At the SG4 level, rock-salt SrO in Fm-3m (+1% uniaxial strain along [110]) shows a cell volume per atom of 17.1 Å^3/atom. Experimentally, unstrained SrO (Fm-3m) has a volume of 17.18 Å³/atom (diffraction).

At the DFT-PBEsol level, the Mg-Hf-Ir-Zn compound MgHfIrZn in F-43m (at the lattice parameters of MgTiIrZn) shows a frequency of the lowest Γ-point optical mode (negative values denote imaginary frequencies) of 131.7 cm^-1, a total EPC strength λ of 0.484 and an average distance an electron travels between collisions at 300 K of 4.255 nm.

According to DFT-r2SCAN, the Ru-Rh-In-Ga compound Ru2Rh4In5Ga in I4mm (+3% axial strain along [110] at fixed cross-section) has a frequency of the lowest Γ-point optical mode (negative values denote imaginary frequencies) of 60.74 cm^-1.

According to MACE-MPA-0+D3(BJ) (machine-learned potential), InSbSe3 in Cmc21 (+3% axial strain along [100] at fixed cross-section) has a frequency of the lowest Γ-point optical mode (negative values denote imaginary frequencies) of 23.16 cm^-1.

According to DFT-r2SCAN, the Zr-Rh-Ni compound Zr6RhNi in Pm-3 has a density of states N(E) averaged over approximately EF ± 0.2 eV of 1.138 states/eV per atom.

According to WC, AlB2N3 in P3m1 has a theoretical band gap of 3.02 eV.

According to GAM, Ge8SSe3Te4 in R-3m has a ΔEf of 0.02 eV atom⁻¹.

At the HISS level, the Sr-La-Pd-Au compound SrLaPd6Au4 in Immm shows a density of states N(E) averaged over approximately EF ± 0.4 eV of 0.232 states/eV per atom.

According to DFT-PBEsol, Cs4Mg2Pb2As3P in Fmm2 has a cell volume per atom of 33.2 Å^3/atom.

According to DFT-HSE06, the Zr-Co-Al compound ZrCo3Al2 in P4/mmm has a density of states N(E) averaged over approximately EF ± 0.2 eV of 0.345 states/eV per atom.

At the DFT-PBEsol level, potassium hexaiodotellurate(IV) in Fm-3m (remark: doubtful) shows a hole effective mass (harmonic mean over directions) of 0.735 mₑ.

According to DFT-HSE06, CdInPSe in R3m (-4.5% axial strain along [0001] at fixed cross-section) has a theoretical minimum direct band gap of 1.358 eV.

According to DFT-r2SCAN, W2MoGeC4 in P3m1 (+0.5% biaxial strain in the (11-20) plane) has a frequency of the lowest Γ-point optical mode (negative values denote imaginary frequencies) of 57.44 cm^-1.

At the DFT-PBEsol level, cesium gold oxide (CsAuO2) in C2/m (remark: doubtful) shows a static dielectric constant ε0 of 8.6.

At the MACE-MPA-0 (machine-learned potential) level, Li2CdGeSe2S2 in P1 shows a bulk modulus of 31 GPa.

According to DFT-r2SCAN, PdB in Cmcm has a density of states N(E) averaged over approximately EF ± 0.2 eV of 0.357 states/eV per atom and a mean carrier speed at the Fermi energy of 5.634 10⁵ m/s.